Calculated properties

revPBE run on orthorhombic barium hydride (BaH2) (space group No. 62) finished: ΔEf = -0.4 eV/atom [measured: formation enthalpy = -172 kJ/mol (α, PbCl2 type, 298 K)]
DFT-PBEsol run on GdPd3 (space group Pm-3m) finished: ΔEf = -0.8 eV/atom [measured: formation enthalpy = -319 kJ/mol (powder, direct synthesis calorimetry)]